DFT results

[GGA-PBEsol] magnesium tin nitride (MgSnN₂) [R3m, no. 160]: wavenumber of the lowest-lying optical phonon at the Brillouin zone centre (negative if imaginary) = 119.0 cm⁻¹
[PET-OMat-S (machine-learned potential)] high quartz (silica), +1.5% biaxial strain in the (0001) plane, other dimensions held: wavenumber of the lowest-lying optical phonon at the Brillouin zone centre (negative if imaginary) = 91.52 cm⁻¹
[PET-OMAD-S (machine-learned potential)] alpha-tin, -1.6% uniaxial strain along [001]: wavenumber of the lowest-lying optical phonon at the Brillouin zone centre (negative if imaginary) = 182.9 cm⁻¹
[GGA-PBE] 8H-zinc sulphide: wavenumber of the lowest-lying optical phonon at the Brillouin zone centre (negative if imaginary) = 33.05 cm⁻¹, average ε_∞ = 5.934, orientationally averaged refractive index in the long-wavelength limit = 2.436, n_e − n_o = 0.006; vs experiment: ZnS (F-43m): electronic permittivity 5.13; ZnS (phase not stated): refractive index 2.368 (single crystal, at 589.3 nm, 300 K); ZnS (wurtzite, P63mc): size of the birefringence 0.02
[PET-OMAD-S (machine-learned potential)] δ-tungsten mononitride [P-6m2, no. 187], -0.75% biaxial strain in the (0001) plane: wavenumber of the lowest-lying optical phonon at the Brillouin zone centre (negative if imaginary) = 465.2 cm⁻¹
[SevenNet-l3i5+D3(BJ) (machine-learned potential)] ε-InSe [P-6m2]: wavenumber of the lowest-lying optical phonon at the Brillouin zone centre (negative if imaginary) = 17.14 cm⁻¹
[GGA-PBEsol] YScN₂ [I4₁/amd, no. 141]: wavenumber of the lowest-lying optical phonon at the Brillouin zone centre (negative if imaginary) = 47.40 cm⁻¹
[Stillinger-Weber (force field)] ordered Cd₀.₈Hg₀.₂S [Cm, no. 8]: wavenumber of the lowest-lying optical phonon at the Brillouin zone centre (negative if imaginary) = 73.90 cm⁻¹
[MACE-MPA-0 (machine-learned potential)] ScRe₆Ge₆ [P6/mmm, no. 191]: wavenumber of the lowest-lying optical phonon at the Brillouin zone centre (negative if imaginary) = -51.77 cm⁻¹
[SevenNet-l3i5 (machine-learned potential)] beta-silicon nitride, at 5 GPa: wavenumber of the lowest-lying optical phonon at the Brillouin zone centre (negative if imaginary) = 158.0 cm⁻¹
[LDA] Pb₂In₂Se₅ [P-3m1, no. 164]: wavenumber of the lowest-lying optical phonon at the Brillouin zone centre (negative if imaginary) = 32.61 cm⁻¹
[GGA-PBE] molybdenum ditelluride (MoTe₂), 2D sheet, +1.2% uniaxial strain along a shortest lattice vector: wavenumber of the lowest-lying optical phonon at the Brillouin zone centre (negative if imaginary) = 109.5 cm⁻¹
[PW91] InCu₃O₂ [R-3m, no. 166], +3.6% biaxial strain in the (0001) plane: wavenumber of the lowest-lying optical phonon at the Brillouin zone centre (negative if imaginary) = 68.22 cm⁻¹
[PET-OMAD-S (machine-learned potential)] BYNO (Ba₂YNbO₆) [Fm-3m, no. 225], +1.8% shear strain between [110] and [001]: wavenumber of the lowest-lying optical phonon at the Brillouin zone centre (negative if imaginary) = -93.75 cm⁻¹
[GGA-PBE] V₂Ni [Fm-3m, no. 225]: wavenumber of the lowest-lying optical phonon at the Brillouin zone centre (negative if imaginary) = 215.5 cm⁻¹
[LDA] SnSi2 [I-4m2], -1.6% biaxial strain in the (110) plane: wavenumber of the lowest-lying optical phonon at the Brillouin zone centre (negative if imaginary) = 66.23 cm⁻¹